Computed values

Hf2Mo3C4 (C2/m) was studied in PBEsol, where its density equals 10.67 g/cm³ and its states at Fermi level equals 0.47 per eV per atom.
The (101̄0) facet of hexagonal Al₃BC (No. 194) was studied in r²SCAN+rVV10, where its surface energy equals 1.95 J/m².
Within PBE, hexagonal Be₂Hf₂I (No. 187) is found to have a volume of 17.6 Å³ per atom.
Within a hybrid's calculation of manganese's light (HSE06 ΔSCF on r²SCAN+U's structure, scaled to measurement), orthorhombic BiCd₂O₆P (No. 62) is found to have an energy of Mn²⁺'s emission of 1.52 eV.
Within r2SCAN, the (210) facet of cubic Ca₃IrO (No. 221) is found to have a surface energy of 0.87 J/m².
Within r²SCAN+rVV10, hexagonal tungsten dinitride (No. 187) is found to have a formation energy of -0.44 eV per atom.
tetragonal Pa₉Th (No. 129) was studied in r2SCAN, where its formation energy equals 0.04 eV per atom.
cubic Mg₄N₁₂P₆S (No. 217) was studied in r2SCAN, where its volume equals 12.4 Å³ per atom. Experimentally, Mg4N12P6S (I-43m) has a volume of 12.37 Å³/atom (diffraction).
Within HSE (33% exchange) defect energies with mass action, a solid solution of 5 mol% CdTe in ZnTe, P-doped at a level of 10^19.85 cm⁻³, after growth at 1000 °C with anion share 0.4 is found to have a log10 of the holes per cm³ of 19.84, a log10 of the compensating charge per cm³ of 18.11 and a supersaturation of 0.245 eV.
Within HSE06, Na3RhCl6 (P-31c) is found to have a theoretical band gap of 3.62 eV.
Within r2SCAN, LaCuBi2 (P4/nmm) is found to have a formation energy of -0.64 eV per atom.
Within r2SCAN, the (001) surface of BaPdP (P21/c) is found to have a surface energy of 0.73 J/m².
Within r²SCAN+rVV10, the (111) facet of cubic nickel digermanide (No. 225) (ISPIN = 1) is found to have a work function of 4.59 eV.
GaSe (dopant: N, doping density: 10^15.3/cm³, growth: 600 °C at anion share 0) was studied in r²SCAN, where its log10 of the holes per cm³ equals 14.86, its acceptor level equals 0.236 eV, its log10 of the compensating charge per cm³ equals 14.24, its log10 of the solubility per cm³ equals 12.97 and its supersaturation equals 0.409 eV.
Within r2SCAN, rock-salt plutonium monoarsenide is found to have a net magnetic moment of 0.00 μB per atom. Experiment gives it a saturation moment per atom of 0.175 μB.
the Σ5(310) symmetric tilt grain boundary of Fe with segregated B and Y was studied in spin-polarised PBE, where its boundary energy equals -1.16 J/m², its segregation energy equals -2.16 eV per solute, its segregation energy of the least bound solute equals -1.60 eV and its boundary expansion equals 1.27 Å.